Calculated properties

With r²SCAN, we obtain for Ca7Si16O39 in R-3 a shear modulus μ of 27 GPa and an elastic modulus (E) of 66 GPa.
With r²SCAN, we obtain for cubic perovskite SrFeO3 in Pm-3m a K_0 of 156 GPa. In the lab, it shows a bulk modulus of 146 GPa.
Calculations on PtLi2Si in P4/mmm, No. 123 with PBEsol yield a total magnetic moment per atom of 0.0 Bohr magnetons per atom.
Calculations on InBiNaF6 in F-43m, No. 216 with r²SCAN, from the Fermi surface yield an average Drude plasma frequency of 2.49 eV.
With rev-vdW-DF2, we obtain for NaWN2 in P63/mmc a total magnetic moment per atom of 0.0 Bohr magnetons per atom.
With r²SCAN+U, we obtain for bismuth nickel manganese oxide in C2/c, No. 15 a formation energy of -1.5 eV per atom.
With r²SCAN, we obtain for PdMg3P2 in P-4m2, No. 115 a formation energy of -0.7 eV per atom.
With r²SCAN, we obtain for Hf6NiN4 in Cmcm, No. 63 a formation energy of -1.5 eV per atom.
Calculations on trititanium pentoxide in Cc, No. 9 with derived from Berry phases for the Born charges (r²SCAN+U) yield a maximum principal value of the titanium Born effective charge tensor of 6.60 e.
With r²SCAN+rVV10, we obtain for GaErRb2F6 in Fm-3m, No. 225 a K_0 of 41 GPa.
With r²SCAN, we obtain for SnLaPb2NaSe5 in Cm, No. 8 an average volume per atom of 29 A^3/atom.
Calculations on W2As4Te3Se in Pm, No. 6 (carriers: holes) with HSE06 yield a smallest principal hole effective mass (HSE06) of 0.76 mₑ, a HSE06 hole effective mass along the heaviest direction of 0.87 mₑ, an assured DOS mass m_d* for holes from HSE06 of 0.78 mₑ, a p-type Fermi surface complexity factor calculated with the HSE06 hybrid functional of 1.0, an assured valence-band Fermi surface complexity factor N_v*K* from HSE06 of 1.0 and a minimum vertical separation between the two highest valence bands near the VBM (HSE06) of 0.65 eV.
With r²SCAN+rVV10, we obtain for Ga2SiPo in I-42d, No. 122 a shear modulus μ of 32 GPa and an elastic modulus (E) of 80 GPa.
Calculations on Au3Mg in Pm-3m, No. 221 (wavelength: 633, thickness: 10) with r²SCAN yield a colour coordinate b* of 9, a chroma in the L*a*b* color space of 11, a solar absorptance of a flat surface of 21 %, a visible light transmittance of a film 10 nm thick of 42 %, a hyperbolic bandwidth of 0.00 eV and a polarised reflectance contrast ΔR at 633 nm of 0 points.
With r²SCAN, we obtain for Ti2MgO4 in R3m, No. 160 a formation energy of -3.1 eV per atom.
With r²SCAN, we obtain for Nb2Ti3Sr4O15 in R-3m, No. 166 an optical dielectric constant calculated with r2SCAN of 5.62.
Calculations on zinc-blende ZnSe in F-43m (bands: hse06, direction: fastest, kelvin: 300, field: 100, length: 50) with ensemble Monte Carlo (on r²SCAN's valleys corrected by HSE06) yield an electron v_d,max of 1.83 10⁷ cm/s, an applied field needed to bring electrons to 90% of their highest drift velocity of 22 kV/cm, a field strength at which the electron drift velocity v_d peaks of 29 kV/cm, a (v_peak − v_d(2E_peak))/v_peak for electrons of 35 %, a drift velocity of electrons in an electric field of 100 kV/cm of 0.89 10⁷ cm/s and an ensemble-averaged electron energy at a field strength of 100 kV/cm of 1.218 eV.
With r²SCAN+rVV10, we obtain for ordered Cd0.875Zn0.125Te in F-43m, No. 216 a highest AO figure of merit for longitudinal acoustic waves of 22.60 10⁻¹⁵ s³/kg, a maximum n⁷p²/(ρv) for Brillouin scattering of 12.9 10⁻⁹ m² s/kg, a pressure coefficient of the mean refractive index of -7.80 10⁻³ per GPa and a maximum stress-optic coefficient of 49.58 per TPa.
With r²SCANh, we obtain for Ta3CuO8 in Ibam, No. 72 a high-frequency dielectric constant of 5.48, a lowest Γ-point optical vibrational wavenumber of 54 cm^-1 and a highest optical phonon frequency for q → 0 including the nonanalytic term of 873 cm^-1.
Calculations on beryllium silicate in I-42d, No. 122 (temperature: 300) with Boltzmann equation in r²SCAN yield a direction-averaged lattice contribution to the thermal conductivity at room temperature from Boltzmann transport theory at the r2SCAN level of 85.16 W m-1 K-1, a r2SCAN phonon thermal conductivity κ_ph in the direction of poorest heat conduction at room temperature of 84.3 W m-1 K-1, a ratio of largest to smallest principal lattice thermal conductivity at room temperature from the phonon Boltzmann equation at the r²SCAN level of 1.02, a mean relative phonon linewidth at room temperature (BTE, r2SCAN) of 0.31 % and a fraction of the phonon thermal conductivity carried by interband tunneling at room temperature (r2SCAN BTE) of 0.73 %.
With r²SCAN+U, we obtain for LiCo4GaO8 in P213 a K_0 of 200 GPa.
With r²SCAN with the gap of HSE06, with independent particles, we obtain for Mg3SbN in Pm-3m an Im(ñ) of the film at 365 nm of 1.30 and a 365 nm refractive index (RI) of the film of 4.29.
With r²SCAN, we obtain for the Rh3Cr (20-21) surface in P6_3/mmc, No. 194 a vacuum work function of 4.8 eV.
With r²SCAN+U, we obtain for Ni5O8 in P2/m, No. 10 a crystallographic density D_x of 5.27 g cm⁻³ and an energy above the convex hull of competing phases of 95 meV/atom.